SCAN run on CaHgGe (P6_3/mmc, no. 194) finished: average DOS within approximately ±0.2 eV of the Fermi level = 0.142 states/eV per atom
DFT (LDA) run on NiSbO2 (C222_1, no. 20), AFM stacking of FM (100) layers (remark: doubtful: it includes the strain energy of another functional's geometry) finished: E − E(FM start) = 21.20 meV per Ni atom
DFT-r2SCAN run on Fe4Cd3Ge (P4/mmm, no. 123), in the Fe4Al3Ge lattice (remark: doubtful: it relaxed to a cell whose proportions differ from the given one's by over 8%) finished: net magnetization = 1.01 μB per atom
r²SCAN+D3(BJ) run on C17H15NS4 (P1, no. 1) (remark: doubtful: the cell isn't fully relaxed) finished: static k value = 4.5
DFT-PBEsol run on Lu3RuGa2Zn3 (P-62m, no. 189) finished: elastic modulus C44 = 61.27 GPa, polycrystalline longitudinal sound velocity = 3.823 km/s
r²SCAN+rVV10 run on ordered Tl2S0.5Se0.5 (C2/m, no. 12) finished: unit-cell edge length a = 13.64 Å, cell parameter along the b axis = 4.319 Å, c-axis lattice parameter = 7.474 Å, theoretical density = 8.364 g cm⁻³, mean nearest-neighbor separation = 2.937 Å, conventional unit cell angle β = 123.1 deg
MACE-MPA-0 (machine-learned potential) run on NiCu9 (Cm, no. 8), uniaxially strained by -3% along [001], zero transverse strain finished: energy relative to the unstrained structure = 6.852 meV per atom, σ_uniaxial (tensile > 0) = -6.363 GPa
MACE-MPA-0 (machine-learned potential) run on Sc5AsSe4 (Immm) finished: G_VRH = 43.88 GPa, aggregate Young's modulus Y (VRH) = 109.3 GPa, νH = 0.246, polycrystalline longitudinal sound velocity = 5.101 km/s, vt (polycrystal) = 2.961 km/s, Debye temperature (elastic) = 357.9 K
HSE06+BSE run on γ-Ge3N4 (Fd-3m), -2.4% biaxial strain in the (110) plane, other dimensions held finished: reflectance R at λ = 589 nm = 18.42 %, RI at 589 nm = 2.504 [experimental value: unstrained Ge3N4 (Fd-3m): refractive index = 2.4 (Brillouin scattering combined with laser ultrasonics)]
DFT-PBEsol run on InAlS3 (P6_3/mmc, no. 194), ε_biax = +1% in the (10-10) plane finished: conduction-band effective mass = 0.14 mₑ
rSCAN run on CaTa7O9 (P4/mmm, no. 123), in the BaTa7O9 lattice finished: computed band gap = 0.00 eV
DFT-HSE06 run on orthorhombic ZnSiN2, [100], [010] shear strain component = +3.6% finished: mean nearest-neighbor separation = 1.812 Å, shortest N nearest-neighbour distance = 1.729 Å, d_max from N to its first coordination shell = 1.758 Å
DD-RSH-CAM run on HCl (I4mm, no. 107), external pressure of 1.5 GPa finished: computed band gap = 8.75 eV
rVV10 run on C28H16S2 (P2_1/c, no. 14), external pressure of 4.5 GPa finished: volume per atom = 8.4 Å3/atom [experimental value: C28H16S2 (P21/c) at ambient pressure: volume = 10.14 Å³/atom (113 K, diffraction)]
optB88-vdW run on BaTiSe3 (P3m1) finished: volume per atom = 27.6 Å3/atom
SOGGA run on Ti5Se4 (I4/m), at 2.5 GPa finished: average DOS within approximately ±0.2 eV of the Fermi level = 0.678 states/eV per atom
DFT-PBEsol run on Cr4Cu2CN (Pmm2, no. 25), -1.5% [001] uniaxial strain finished: average DOS within approximately ±0.2 eV of the Fermi level = 0.715 states/eV per atom, maximum local spin moment = 0.612 μB, energy relative to the unstrained structure = 2.814 meV per atom, σ_uniaxial (tensile > 0) = -6.103 GPa
optB88-vdW run on ordered Ta0.5Nb0.5S2 (P2/m, no. 10) finished: average DOS within approximately ±0.2 eV of the Fermi level = 0.574 states/eV per atom
WC run on SrMgO4 (C2), +1.5% biaxial strain in the (100) plane finished: conduction-band effective mass = 1.33 mₑ
DFT-r2SCAN run on CoPd4Al5 (P4/mmm) finished: average DOS within approximately ±0.2 eV of the Fermi level = 0.294 states/eV per atom, DOS spin polarization near EF = 1.86 %, maximum local spin moment = 0.977 μB
SevenNet-l3i5 (machine-learned potential) run on Au3Cu4In2 (C2/m, no. 12) (remark: without LO-TO splitting) finished: maximum zone-center phonon frequency (no LO-TO splitting) = 163 cm-1
DFT-PBEsol run on Sn3Ge7Si2 (Cm, no. 8), +2% (010) biaxial strain, out-of-plane dimension fixed finished: average DOS within approximately ±0.4 eV of the Fermi level = 0.167 states/eV per atom, energy relative to the unstrained structure = 8.469 meV per atom, average in-plane normal stress (+ tensile, − compressive) = 2.687 GPa
revM06 run on H4NiO2I2 (Pmna), at 2.5 GPa finished: net magnetization = 0.22 μB per atom
DFT-r2SCAN run on SrMgZnF6 (P312, no. 149), ε_biax = +0.5% in the (0001) plane finished: volume per atom = 13.9 Å3/atom